Computed values

Calculations on Ni₂AuSn (space group P4/mmm) (+1.2% (001) biaxial strain) with DFT-PBE yield a density of states N(E) averaged over approximately E_F ± 0.2 eV of 0.581 states/eV per atom, an avg. Fermi velocity v_F of 3.814 10⁵ m/s, a strain-induced change in total energy of 1.164 meV atom⁻¹ and an average in-plane stress (tensile positive) of 0.947 GPa.
With DFT-r2SCAN, we obtain for V₂CO (space group P6̄m2) (remark: doubtful) a density of states N(E) averaged over approximately E_F ± 0.2 eV of 0.128 states/eV per atom.
With DFT (LDA), we obtain for MoWO₅ (space group I4mm) (same cell size and shape as TiWO₅) a density of states N(E) averaged over approximately E_F ± 0.2 eV of 0.379 states/eV per atom.
Calculations on W4GaAlC2 (space group P-6m2) (+1% uniaxial strain along [0001], other dimensions held) with DFT-PBEsol yield a density of states N(E) averaged over approximately E_F ± 0.2 eV of 0.577 states/eV per atom, a strain-induced change in total energy of 1.442 meV atom⁻¹ and a uniaxial stress σ (positive in tension) of 3.555 GPa.
With DFT-PBE, we obtain for GaAlB2Sb4 (space group Pmm2) a density of states N(E) averaged over approximately E_F ± 0.2 eV of 0.293 states/eV per atom.
With PBE+D3, we obtain for CdAl₅ (space group P2/m) (remark: doubtful: the k-mesh, or the interpolation on it, may be too coarse) a density of states N(E) averaged over approximately E_F ± 0.2 eV of 0.378 states/eV per atom.
Calculations on ordered Sn₀.₆Ge₀.₄ (space group P4/mbm) with DFT-r2SCAN yield a density of states N(E) averaged over approximately E_F ± 0.2 eV of 0.433 states/eV per atom.
With DFT (LDA), we obtain for GeS₂ (space group P6₃/mmc) a density of states N(E) averaged over approximately E_F ± 0.2 eV of 0.381 states/eV per atom and a total-energy difference E − E_I4̄2d of 341.4 meV atom⁻¹.
With DFT-PBEsol, we obtain for HfTi3Si4 (space group Pm) (+2% biaxial strain in the (001) plane, other dimensions held) a density of states N(E) averaged over approximately E_F ± 0.2 eV of 0.305 states/eV per atom, a strain-induced change in total energy of 12.63 meV atom⁻¹ and an average in-plane stress (tensile positive) of 6.968 GPa.
Calculations on Sr₂N (space group R3̄m) (+1.6% [0001] uniaxial strain) with DFT-PBEsol yield a density of states N(E) averaged over approximately E_F ± 0.2 eV of 0.312 states/eV per atom, an avg. Fermi velocity v_F of 4.767 10⁵ m/s, a strain-induced change in total energy of 0.938 meV atom⁻¹ and a uniaxial stress σ (positive in tension) of 0.680 GPa.
Calculations on Nb with DFT-r2SCAN yield a density of states N(E) averaged over approximately E_F ± 0.2 eV of 1.440 states/eV per atom and an avg. Fermi velocity v_F of 5.854 10⁵ m/s.
With DFT-r2SCAN, we obtain for L10 NiCu (-1.6% (001) biaxial strain) (remark: doubtful) a density of states N(E) averaged over approximately E_F ± 0.2 eV of 0.986 states/eV per atom.
Calculations on ordered Ta₀.₄Nb₀.₆N (space group C2/m) (external pressure of 12 GPa) with optB88-vdW yield a density of states N(E) averaged over approximately E_F ± 0.2 eV of 0.356 states/eV per atom.
With DFT-PBEsol, we obtain for ordered TaW₀.₅Mo₀.₅P₂ (space group Pmm2) (+1% [100] uniaxial strain) a density of states N(E) averaged over approximately E_F ± 0.2 eV of 0.432 states/eV per atom, a strain-induced change in total energy of 1.086 meV atom⁻¹ and a uniaxial stress σ (positive in tension) of 2.351 GPa.
With DFT-PBE, we obtain for Pt₃NiSi₄ (space group Pm) (+2% (001) biaxial strain) a density of states N(E) averaged over approximately E_F ± 0.2 eV of 0.263 states/eV per atom, a strain-induced change in total energy of 9.030 meV atom⁻¹ and an average in-plane stress (tensile positive) of 4.846 GPa.
Calculations on TaRuIrCo (space group Pmmm) with WC yield a density of states N(E) averaged over approximately E_F ± 0.2 eV of 0.855 states/eV per atom and an avg. Fermi velocity v_F of 3.855 10⁵ m/s.
Calculations on FeTi2S2Se2 (space group C2/m) (at 20 GPa) with DFT-PBE yield a density of states N(E) averaged over approximately E_F ± 0.2 eV of 0.452 states/eV per atom.
With WC, we obtain for ordered Ta₀.₅Nb₀.₅O₂ (space group Cmmm) (external pressure of 20 GPa) a density of states N(E) averaged over approximately E_F ± 0.2 eV of 0.431 states/eV per atom.
Calculations on InBNAs (space group R3m) (external pressure of 2 GPa) with DFT-PBEsol yield a density of states N(E) averaged over approximately E_F ± 0.2 eV of 0.176 states/eV per atom.
With r2SCAN+rVV10, we obtain for Ga₃Zn (space group Pm3̄m) a density of states N(E) averaged over approximately E_F ± 0.2 eV of 0.281 states/eV per atom and an avg. Fermi velocity v_F of 16.82 10⁵ m/s.
Calculations on PbGe₇ (space group Pmm2) with DFT-PBE yield a density of states N(E) averaged over approximately E_F ± 0.2 eV of 0.088 states/eV per atom, an arithmetic mean of the Voigt and Reuss shear moduli of 34.11 GPa and a Young's modulus E in the Hill approximation of 83.92 GPa.
With DFT-r2SCAN, we obtain for β-NiAl a density of states N(E) averaged over approximately E_F ± 0.2 eV of 0.392 states/eV per atom and an avg. Fermi velocity v_F of 7.491 10⁵ m/s.
With optB88-vdW, we obtain for MnIrGa₂ (space group P4/mmm) a density of states N(E) averaged over approximately E_F ± 0.2 eV of 0.389 states/eV per atom, an avg. Fermi velocity v_F of 5.650 10⁵ m/s, a spin polarisation near the Fermi level of -13.79 % and a largest atomic spin magnetic moment of 2.347 μ_B.
When HgTe (F-43m) is measured, the shear modulus is 14.7 GPa and the Young's modulus is 39.4 GPa (290 K, Hill average from single-crystal stiffnesses). Calculations on rock-salt HgTe (space group Fm-3m) with DFT (LDA) yield a density of states N(E) averaged over approximately E_F ± 0.2 eV of 0.530 states/eV per atom, an avg. Fermi velocity v_F of 8.331 10⁵ m/s, an arithmetic mean of the Voigt and Reuss shear moduli of 24.75 GPa, a Young's modulus E in the Hill approximation of 66.93 GPa, an elastic stiffness coefficient c12 of 42.76 GPa and an elastic stiffness coefficient c44 of 15.10 GPa.
With DFT-PBE, we obtain for CoRu (space group P4/mmm) a density of states N(E) averaged over approximately E_F ± 0.2 eV of 1.437 states/eV per atom, an avg. Fermi velocity v_F of 3.943 10⁵ m/s, a spin polarisation near the Fermi level of 6.80 % and a largest atomic spin magnetic moment of 0.628 μ_B.
Calculations on NiAs-type PtBi (space group P6₃/mmc) (external pressure of 1.5 GPa) with DFT-PBEsol yield a density of states N(E) averaged over approximately E_F ± 0.2 eV of 0.457 states/eV per atom and an avg. Fermi velocity v_F of 9.031 10⁵ m/s.
With DFT-r2SCAN, we obtain for rock-salt ZrC (space group Fm-3m) (+0.8% biaxial strain in the (110) plane) a density of states N(E) averaged over approximately E_F ± 0.2 eV of 0.134 states/eV per atom, a strain-induced change in total energy of 2.611 meV atom⁻¹ and an average in-plane stress (tensile positive) of 4.030 GPa.
Calculations on MnFePtNi (space group P4mm) with DFT-PBE yield a density of states N(E) averaged over approximately E_F ± 0.2 eV of 0.704 states/eV per atom, an avg. Fermi velocity v_F of 3.764 10⁵ m/s, a spin polarisation near the Fermi level of -40.09 % and a largest atomic spin magnetic moment of 3.401 μ_B.
With DFT (LDA), we obtain for CrNbS₂Se₂ (space group P2/m) a density of states N(E) averaged over approximately E_F ± 0.2 eV of 0.496 states/eV per atom, a spin polarisation near the Fermi level of 14.93 % and a largest atomic spin magnetic moment of 2.079 μ_B.
Calculations on TiW (space group Cmmm) (+2% (010) biaxial strain) with DFT-r2SCAN yield a density of states N(E) averaged over approximately E_F ± 0.2 eV of 1.377 states/eV per atom, an avg. Fermi velocity v_F of 4.033 10⁵ m/s, a strain-induced change in total energy of 10.88 meV atom⁻¹ and an average in-plane stress (tensile positive) of 5.229 GPa.
With DFT-PBE, we obtain for ordered PtGe₀.₂₅Si₀.₇₅ (space group R3m) a density of states N(E) averaged over approximately E_F ± 0.2 eV of 0.216 states/eV per atom.
Calculations on BaPd₂CSe (space group P4mm) (biaxially strained by +2% in the (100) plane, cell otherwise fixed) with DFT-PBE yield a density of states N(E) averaged over approximately E_F ± 0.2 eV of 0.359 states/eV per atom.